Computed values

| Compound | Symmetry | System | Method | Remark | Result | experiment |
|---|---|---|---|---|---|---|
| B2NP | #156 | at a pressure of 6 GPa | GFN1-xTB (tight binding) | - | density of states within about 0.4 eV of the Fermi energy 0.196 states/eV per atom | - |
| RhPtO4 | #47 | biaxially strained by -2.4% in the (001) plane | DFT (PBE) | - | density of states within about 0.4 eV of the Fermi energy 0.519 states/eV per atom; elastic strain energy 23.68 meV/atom; average in-plane normal stress (+ tensile, − compressive) -15.11 GPa | - |
| Li3Ag3H5Br | #156 | - | DFT (PBEsol) | - | density of states within about 0.4 eV of the Fermi energy 0.076 states/eV per atom | - |
| Pt3NiSi4 | #26 | - | DFT (PBE) | - | density of states within about 0.4 eV of the Fermi energy 0.279 states/eV per atom | - |
| TiMo3S8 | #187 | - | DFT (PBEsol) | doubtful: the average over energy may be far from the value at the Fermi level itself, and can even change the other way | density of states within about 0.4 eV of the Fermi energy 0.136 states/eV per atom | - |
| NbTi3O8 | #186 | - | rev-vdW-DF2 | doubtful | density of states within about 0.4 eV of the Fermi energy 0.324 states/eV per atom | - |
| CrMoN2 | #156 | - | TPSS | - | density of states within about 0.4 eV of the Fermi energy 0.518 states/eV per atom | - |
| TaSiC2 | P63mc | - | optB88-vdW | - | density of states within about 0.4 eV of the Fermi energy 0.276 states/eV per atom | - |
| Nb5N6 | P63/mcm | - | DFT-LDA | doubtful | density of states within about 0.4 eV of the Fermi energy 0.290 states/eV per atom | - |
| ScB7P8 | #44 | - | DFT-LDA | - | density of states within about 0.4 eV of the Fermi energy 0.227 states/eV per atom | - |
| ZrTi3N4 | #74 | - | r2SCAN meta-GGA | - | density of states within about 0.4 eV of the Fermi energy 0.410 states/eV per atom | - |
| SnSi5C4Ge2 | #156 | - | r2SCAN meta-GGA | - | density of states within about 0.4 eV of the Fermi energy 0.124 states/eV per atom | - |
| Sr2FeO3Cl | #129 | spin polarization neglected | DFT (PBE) | doubtful | density of states within about 0.4 eV of the Fermi energy 0.605 states/eV per atom | - |
| CaZrC4 | #2 | - | DFT-LDA | - | density of states within about 0.4 eV of the Fermi energy 0.231 states/eV per atom | - |
| BiPd | #14 | - | DFT (PBE) | - | density of states within about 0.4 eV of the Fermi energy 0.468 states/eV per atom; relative total energy (Cmc21 phase taken as zero) -3.94 meV/atom | - |
| CuAu-I-type PtMn | - | - | DFT (PBE) | doubtful: the run may have ended in a false, metastable or unconverged electronic or spin state | density of states within about 0.4 eV of the Fermi energy 0.494 states/eV per atom; max. atomic spin moment ms 3.904 μB | ordered moment = 4.3 μB (powder, for Mn, 295 K, neutron diffraction) |